DFT results

[r²SCAN+rVV10] corundum-type diindium trioxide, Si atom occupying an In lattice site, 1 out of 12: substitution energy E_sub = -0.69 eV
[PBE+D3(BJ)] α-sodium aluminum dioxide, neutral Na-on-Al antisite defect, +1.2% biaxial strain in the (0001) plane of the ordered structure, 28-atom supercell, referenced to the pure elements (remark: doubtful: it includes the strain energy of another functional's geometry): formation enthalpy = 7.83 eV
[PBE] LiInO (P4/mmm), (110) slab, 6.4 Å thick film: calculated energy gap = 0.00 eV
[EAM (force field)] Pd2Au3Ag (C2/m): G_VRH = 35.97 GPa, polycrystalline Young's modulus (Hill) = 100.7 GPa, ν (Hill average) = 0.399, aggregate compressional wave velocity V_P = 3.704 km s⁻¹, polycrystalline transverse sound velocity = 1.516 km s⁻¹, elastic-constant Debye temperature T_D = 202.2 K
[PBEsol] Zn2EuP2 (P-3m1): magnetic moment = 1.40 Bohr magnetons per atom; vs observed: saturation moment per atom = 1.4 μB (trigonal anti-La2O3 (CaAl2Si2) type, single crystal, in a saturating field, magnetisation versus field)
[LDA] PdPtSi2 (Pmc2_1), neutral Si-on-Pd antisite defect, -2% biaxial strain in the (001) plane of the ordered structure, 32-atom supercell, referenced to the pure elements (remark: doubtful: it includes the strain energy of another functional's geometry): formation enthalpy = 2.92 eV
[PBE+D3(BJ)] WSSe (Cm), isolated sheet, 1L nanosheet: mean distance to the closest neighbouring atom = 2.456 angstrom, z_max − z_min of the atomic positions = 3.264 angstrom, a-axis lattice constant = 3.222 angstrom
[rVV10] dibismuth tritelluride (Bi2Te3) (R-3m): calculated lowest direct band-gap energy E_dir = 0.182 eV; vs observed: smallest direct gap = 0.18 eV
[MACE-MPA-0+D3(BJ) (machine-learned potential)] CdTl2In2As4Se (R3m): bulk modulus K = 53 GPa
[PBE] Al3AuLa (I4mm), (100) slab, 8.7 Å thick film: WF = 4.01 eV
[PBEsol+D3] cubic antiperovskite Ca3GeO (remark: doubtful): G_VRH = 56.69 GPa, polycrystalline Young's modulus (Hill) = 133.0 GPa, C11 = 145.2 GPa, C12 = 28.95 GPa, C44 = 55.77 GPa, ν (Hill average) = 0.173
[PBEsol] TiTl2F6 (P-3m1), (11-20) slab, 8.8 Å thick film: mean distance to the closest neighbouring atom = 2.060 angstrom, film thickness t from the outermost nuclear positions = 8.498 angstrom, shortest interatomic distance = 1.809 angstrom
[PBE+D3(BJ)] ordered HfS0.5Se1.5 (P-3m1), isolated sheet, 2-layer: conduction band minimum below the vacuum level = 5.11 eV
[PBE] ordered In0.5Ga0.25Al0.25N (Pm): a-axis lattice constant = 5.529 angstrom, unit-cell edge length b = 3.367 angstrom, c-axis lattice parameter = 5.833 angstrom
[PBEsol] ScGaAl2N4 (P3m1), Zn substituting for Al (site 1 of 2), 1 in 8: substitution energy E_sub = 4.12 eV
[revPBE+D3(BJ)] lithium chloride (LiCl), (10-10) slab, thickness of about 14 Å, with substitution of the outermost Cl by F: ionisation energy = 6.69 eV